Computed values

formula, space group, theory, remark, result, experiment
C5H7S2Cl, P21/m, DFT-r2SCAN, -, electronic permittivity 3.43, -
Cu1 I1, #25, vdW-DF-cx, -, formation energy 0.0 eV per atom, Cu1 I1 (F-43m): formation enthalpy -16.26 kcal/mol (from solid iodine)
ordered Zr0.5Ti0.5H2, #123, DFT-r2SCAN, -, volume 8 Å³ per atom, -
Ag1 O4 Re1, #141, DFT-r2SCAN, -, formation energy -1.4 eV per atom, "Ag1 O4 Re1 (I41/a): formation enthalpy -176 kcal/mol, or -1.27 eV/atom (298 K)"
Ag4 O4 W1, #216, DFT-r2SCAN, -, formation energy -1.0 eV per atom, -
Mn2 Sb6 Se11, #164, r²SCAN+rVV10, -, largest atomic moment 4.08 μB; magnetisation 0.00 T; lead of parallel spins over the best other order -326 meV per magnetic atom, -
NaV4O10, P21/c, r²SCAN+U, -, formation energy -2.3 eV per atom, -
Bi1 Br1 H2 K6, #31, r²SCAN+rVV10, -, magnetic moment 0.0 μB per atom, -
chalcopyrite AgAlSe2, #122, DFT-r2SCAN, -, volume 25 Å³ per atom, volume 23.83 Å³/atom (diffraction)
Eu2Cr5O10, P-1, DFT-r2SCAN, the magnetic order is undecided, magnetic moment 0.6 μB per atom, -
Rb4Au3I7, C2/m, DFT-PBE, -, calculated band gap 2.9 eV, -
Fe4 Sb2 Y1, #136, DFT-r2SCAN, -, density 7.45 g/cm³; cohesive energy 4.17 eV/atom; states at Fermi level 0.543 per eV per atom, -
malayaite (CaSnSiO5), -, DFT-r2SCAN, -, electronic permittivity by r2SCAN 3.21, -
Cd2 Mn1 O3, #157, r²SCAN+U, -, density 5.94 g/cm³; energy above competing phases 65 meV/atom, -
I1 Se1 Ti1, #156, r²SCAN+rVV10, -, formation energy -1.1 eV per atom, -
Al2 Cu1 Y1, #63, DFT-r2SCAN, -, magnetic moment 0.0 μB per atom, -